First-principles data

| Crystal | Symmetry | System | Functional | Remark | Magnetic moment per atom [Bohr magnetons per atom] | lab value |
|---|---|---|---|---|---|---|
| USiSe (100) | I4/mmm | d$_{slab}$ = 7.7 Å | MS-B86bl | - | 0.6 | - |
| Pu2Pt | Pnma | - | PBEsol+SOC | - | 3.5 | - |
| RuGdSi | P4/nmm | - | LDA | - | 2.4 | saturation moment per atom 2.133 μB (magnetization) |
| AgSnMnTe3 | - | (001) film, about 9 Å thick (on the ordered crystal's own axes) | LDA | - | 0.7 | - |
| RhCo$_{4}$Ru$_{3}$ | Pmm2 | - | PBEsol | - | 0.6 | - |
| V$_{3}$GeO$_{8}$ | Immm | - | PBEsol | - | 0.2 | - |
| HoH$_{2}$O$_{2}$Cl (010) | P2$_{1}$/m | d$_{slab}$ = 3.6 Å | PBEsol | - | 0.7 | - |
| NiPt$_{3}$Co$_{3}$ (11$\bar{2}$0) | R3m | d$_{slab}$ = 4.0 Å | r2SCAN | - | 1.3 | - |
| CoCr$_{8}$ | I4/mmm | - | r2SCAN | - | 0.4 | - |
| beta-U$_{2}$N$_{3}$ (10$\bar{1}$1) | - | d$_{slab}$ = 8.3 Å | PBEsol | - | 0.6 | - |
| Ni$_{2}$PtFe$_{2}$Mn | P4mm | - | PBEsol | not the ground state | 1.7 | - |
| FeTa$_{5}$ | P4/mmm | - | r2SCAN+rVV10 | - | 0.1 | - |